Formula  Symmetry  System  Method  Volume [Å³/atom]  observed
Al₃ZnIr₄  Pmmm  -  DFT (r2SCAN)  13  -
CrB-type VB  -  -  DFT (r2SCAN)  9  volume 9.43 Å³/atom (diffraction)
defect chalcopyrite Ga₂MgSe₄  -  -  DFT (r2SCAN)  26  -
Ga4Sn3O12  P-1  -  r²SCAN+rVV10  11  -
Mo₂LiO₄  Imma  -  r²SCAN+U  12  -
GaHf3N2  P63/mmc  -  DFT (r2SCAN)  14  -
Li₆Cu₉P₈O₃₂  P1̄  -  r²SCAN+U  11  -
C15 Zn₂Zr  -  spin polarization neglected  DFT (r2SCAN)  16  Zn2Zr (Fd-3m): volume 16.86 Å³/atom (diffraction)
Ca₂H₃Cl  P3̄m1  -  DFT (r2SCAN)  14  -
HfSiSe  P4/nmm  -  DFT (r2SCAN)  19  volume 18.27 Å³/atom (diffraction)
In₂Cd₃Se₆  R3  -  DFT (r2SCAN)  30  -
Pt₅SiSb  P4/mmm  -  DFT (r2SCAN)  16  -
Al₃Se  R3̄m  -  DFT (r2SCAN)  19  -
Al₂MgLi  Fm3̄m  -  DFT (r2SCAN)  18  -
serrabrancaite (MnPO₄·H₂O)  -  -  r²SCAN+U  10  volume 9.76 Å³/atom (diffraction)
Hg₂GeSiAs₄  I4̄  -  r²SCAN+rVV10  24  -
AlScMgO₄  R3m  -  DFT (r2SCAN)  11  -
Ti₄AlN₃ MAX phase  -  -  DFT (r2SCAN)  11  volume 11.33 Å³/atom (diffraction)
MgB₂O₄  I4̄  -  DFT (r2SCAN)  8  -
GaCr₅  Cmmm  -  DFT (r2SCAN)  13  -
TiCr₂S₄  C2/m  -  DFT (r2SCAN)  18  -
MgS2O7  P-1  -  DFT (r2SCAN)  14  -
anatase TiO2  I41/amd  -  DFT (r2SCAN)  11  volume 12.01 Å³/atom (diffraction)
CsClO₄  Pnma  -  DFT (r2SCAN)  19  CsClO4 (F-43m): volume 21.01 Å³/atom (diffraction)